Simulation summary

When TiMo (Imma) is calculated with DFT (r2SCAN), the average volume per atom is 16.0 Å^3/atom.
We ran DFT (r2SCAN) on NaEr2Hg6 (P6/mmm) and found that its average volume per atom is 23.2 Å^3/atom.
We ran DFT (r2SCAN) on Y2HgGe2 (P4/mbm) and found that its average volume per atom is 22.4 Å^3/atom.
We ran DFT (r2SCAN) on Mo3Re3BeSi2 (P-62m) and found that its average volume per atom is 13.5 Å^3/atom.
When AgMoO2(AsO4) (P2_12_12_1) is calculated with r2SCANh, the average volume per atom is 13.8 Å^3/atom.
We ran r2SCAN+rVV10 on Tl2SnAs2Se6 (P-3) and found that its average volume per atom is 28.3 Å^3/atom.
When BiSbIBr (C2/m) is calculated with r2SCAN+rVV10, the average volume per atom is 37.3 Å^3/atom.
We ran r2SCAN+rVV10 on AgCO2 (P2_1/c) and found that its average volume per atom is 11.6 Å^3/atom. Experiment gives it a volume of 12.44 Å³/atom (300 K, diffraction).
We ran DFT (r2SCAN) on Ge3Se2Br2 (P2_1) and found that its average volume per atom is 29.0 Å^3/atom.
When MoO2 (I4/m) is calculated with DFT (r2SCAN), the average volume per atom is 12.0 Å^3/atom. Experiment gives MoO2 (P21/c) a volume of 10.96 Å³/atom (diffraction).
When PdGeS (P2_13) is calculated with r2SCAN+rVV10, the average volume per atom is 17.1 Å^3/atom.
When MgAl2Te2S2 (R-3m) is calculated with r2SCAN+rVV10, the average volume per atom is 26.1 Å^3/atom.